DFT results

Crystal; Symmetry; Method; Result; expt.
orthorhombic SnSe; Pnma; r2SCAN; high-frequency dielectric constant 13.2; electronic permittivity = 16 (single crystal, along c, 295 K, far-infrared reflectance)
monoclinic Zn2MoO7Se; P2_1; r2SCAN+rVV10; formation enthalpy -1.65 eV atom⁻¹; -